Calculated properties

formula & symmetry & theory & bulk modulus [GPa] & measured \\
\hline
fcc elemental lead & - & DFT (PBE) & 40 & bulk modulus 42 GPa (adiabatic) \\
chromium(III) oxide chloride (CrOCl) & Pmmn, orthorhombic & LAK & 62 & bulk modulus 29 GPa (orthorhombic FeOCl-type layered ambient phase, single crystal, single-crystal x-ray diffraction in diamond anvil cell) \\
beta′-CuZn & - & SCAN & 137 & bulk modulus 116.2 GPa (from measured elastic constants) \\
ilmenite magnesium titanium trioxide & - & RPBE, under hydrostatic pressure & 145 & bulk modulus 161 GPa (single crystal, high-pressure single-crystal X-ray diffraction) \\